DFT results

Within GGA-PBEsol, ZrGeO4 [R-3m] is found to have a cell volume per atom of 10 Å³/atom. When ZrGeO4 (I41/a) is measured, the volume is 10.41 Å³/atom (diffraction). Within PBEsol+DMFT, Pd3V [P63/mmc] is found to have a largest long-lived d-shell local moment in the paramagnetic state of 1.313 Bohr magnetons, a maximum short-time (τ = 0) d-shell moment of 2.273 Bohr magnetons and a QP mass enhancement of 2.119. Within PET-OMat-S (machine-learned potential), MnSr3N3 [P63/m] is found to have a cell volume per atom of 20 Å³/atom. Within MACE-MPA-0 (machine-learned potential), Zr2Ca2N5 [P4/mmm] (remark: without LO-TO splitting) is found to have a highest optical phonon frequency at Γ of 783 cm-1. Zn3AsCl3 [Pm] was studied in r²SCAN, where its B0 equals 28 GPa. Within HSE03, NbTaLu2O8 [P2] is found to have a calculated band gap Eg of 4.9 eV. AlHg2CuTe4 [Pmn21] (-3% strain along [100], no Poisson relaxation) was studied in GW (G0W0 from HSE06), where its energy at which optical absorption first reaches 10 per micrometre equals 2.263 eV, its reflectance at 589 nm equals 31.72 %, its index of refraction n for 589 nm light equals 3.542, its Im(ñ) at 589 nm equals 0.346, its index of refraction n for 193 nm light equals 1.844 and its Im(ñ) at 193 nm equals 2.320. SnSe2 [P63/mmc] was studied in RPA@r²SCAN, where its formation energy per atom equals -0.1 eV/atom. In the lab, SnSe2 (P-3m1) shows a formation enthalpy of -120 kJ/mol (298 K, thermochemical tables).